Computed values

[DFT (r2SCAN)] DyTl7 (#225): B_0 = 43 GPa
[DFT (r2SCAN)] Ag4O3 (#141): heat of formation = -0.14 eV atom⁻¹
[hybrid DFT (HSE06)] high-temperature tetragonal NbO(PO4): total magnetic moment per atom = 0.00 μ_B/atom
[DFT (r2SCAN)] W3TeO12 (#1): mass per unit volume = 7.16 g/cm3, E_compound − E_competing phases = 15 meV/atom, E_coh = 5.72 eV atom⁻¹
[Ziman's formula (on r²SCAN's electron-phonon coupling, with PBEsol's spin-orbit correction)] Hf3Zr9O4 (R32): relative increase in electron-phonon resistivity with temperature at 300 K in r²SCAN (spin-orbit correction included, if any) = 0.369 % per K
[HSEsol] CdSnGeAsP (#1): average volume per atom = 25.3 Å³ per atom
[DFT (r2SCAN)] Tm4NiAl(511) surface (#216), no spin: specific surface energy = 1.34 J/m²
[DFT (r2SCAN)] Ba5Al9 (#166): mass per unit volume = 3.94 g/cm3, E_compound − E_competing phases = 21 meV/atom, E_coh = 3.31 eV atom⁻¹, N(E_F) = 0.35 per eV per atom
[hybrid DFT (HSE06)] SrCaCoN2 (#12): calculated band-gap energy = 1.85 eV
[r²SCAN+rVV10] MgCd3S4 (#215): B_0 = 62 GPa
[DFT (r2SCAN)] Sr2Rh12As7(0001) surface (#174): specific surface energy = 1.38 J/m²
[r²SCAN+rVV10] Ca3Ta6O11 (#164): B_0 = 183 GPa
[DFT (r2SCAN)] Er4Pb2C (#139): average volume per atom = 25.4 Å³ per atom
[DFT (r2SCAN)] Sc3Co4P4 (#71): modulus of elasticity in shear = 116 GPa, E-modulus = 281 GPa
[hybrid DFT (HSE06)] MgAl2GeN4 (#121): heat of formation = -1.03 eV atom⁻¹
[DFT (r2SCAN)] SmTh3N4(310) surface (#221): specific surface energy = 1.51 J/m²
[G0W0@r²SCAN (with r²SCAN's spin-orbit coupling added)] InAsSe (#62): calculated E_g^dir (G0W0+SOC) = 1.45 eV, calculated E_g,dir − E_g (G0W0+SOC) = 0.02 eV
[DFT (r2SCAN)] BaCu9Ge4 (I4/mcm): B_0 = 114 GPa
[DFT (r2SCAN)] CoSn2 (#140): total magnetic moment per atom = 0.00 μ_B/atom
[r²SCAN+U] SrNi2(PO4)2·2H2O (C2/m), (001) surface: E_vac − E_VBM = 6.92 eV
[DFT (PBEsol)] Y2BeO4 (#62): modulus of elasticity in shear = 62 GPa, E-modulus = 158 GPa
[DFT (r2SCAN)] Ti3InO (Cmcm): heat of formation = -1.27 eV atom⁻¹
[DFT (r2SCAN)] Ba3La4O9 (R3): B_0 = 94 GPa
[Meep, on PBEsol] TiTaSe (P4/nmm), gap: HSE06, wavelength: 365, period: 100, width: 30, height: 150: wire-grid polarisation extinction ratio for 365 nm light = 32.3 dB, TM transmittance of the wire-grid polarizer at 365 nm = 65 %
[hybrid DFT (HSE06)] BaGa2SiSe6 (#1): calculated smallest direct band-gap energy E_g,dir = 3.21 eV [experiment: BaGa2SiSe6 (alloy, R3): band gap 2.88 eV]
[revTPSS] Pr3Ni4Si4 (#71): average volume per atom = 17.5 Å³ per atom
[r²SCAN+rVV10] CoSeCl (#12): B_0 = 40 GPa
[r²SCAN+U] Cu3Ta2O8 (P-1): heat of formation = -2.08 eV atom⁻¹
[DFT (r2SCAN)] Ba3SeO6 (#148): total magnetic moment per atom = 0.00 μ_B/atom
[r²SCAN+rVV10] SnB4S7 (#31): B_0 = 63 GPa
[r²SCAN+rVV10] AgGa3As2Se2 (#115): lattice thermal conductivity along the a axis at 300 K from the Boltzmann transport equation with r2SCAN = 3.01 W/m-K, component of the lattice thermal conductivity tensor along b at 300 K (DFT-r2SCAN, BTE) = 3.01 W/m-K, r2SCAN BTE lattice thermal conductivity along c at 300 K = 0.85 W/m-K, κ-weighted median phonon MFP (r2SCAN, BTE, 300 K) = 11.9 nm, directionally averaged lattice thermal conductivity κ_l at 300 K for a monoisotopic composition (Peierls–Boltzmann equation, r2SCAN) = 2.31 W/m-K, Γ_4ph/Γ_total of heat-carrying phonons at 300 K (r2SCAN, BTE) = 22.0 %
[AMSET without the carriers' screening of phonons (r²SCAN's bands fitted to HSE06's, with spin-orbit coupling)] Ag2InGaS4 (#82): AMSET-calculated hole mobility μ_h at 600 K = 7 cm²/Vs, AMSET-calculated p-type power factor maximized over carrier concentration at 600 K = 8.8 μW/(cm K²), S (AMSET, p = 10¹⁹ cm⁻³, T = 600 K) = 466 uV/K, maximum p-type thermoelectric figure of merit at 600 K (assumed κ_L) = 0.39, μ_h (AMSET, 600 K, second-best axis) = 6 cm²/Vs, polar optical phonon scattering rate of holes in the pure crystal at 600 K = 189.8 per ps